Computed values

Cu2MgSiSeS3 (space group Pmn21) / an optimally tuned hybrid with spin-orbit coupling / computed bandgap energy 3.08 eV
Hg3Cd8HfSe12 (space group P1) / r²SCAN+rVV10 / computed bandgap energy 0.71 eV
ZnIn4P4S (space group No. 160) / r²SCAN+rVV10 / computed bandgap energy 0.97 eV
brookite TiO2 (space group No. 61), start: r²SCAN / GW (G₀W₀@r²SCAN) / computed bandgap energy 3.95 eV; vs experimental value: band gap = 3.2 eV (brookite, direct)
CuInSnS4 thiospinel (space group No. 74) / r²SCAN+rVV10 / computed bandgap energy 0.71 eV; vs experimental value: CuInSnS4 (alloy, Fd-3m): band gap = 1.52 eV (UV-vis-NIR spectroscopy)
hexagonal BaTiO3 (space group No. 194) / DD-r²SCANH with spin-orbit coupling / computed bandgap energy 3.77 eV; vs experimental value: BaTiO3 (tetragonal, P4mm): band gap = 3.2 eV
ScFeAl (space group No. 38) / DFT (r2SCAN) / computed bandgap energy 0.00 eV
Sr7Bi12MgO38 (space group No. 146) / r²SCANh / computed bandgap energy 1.52 eV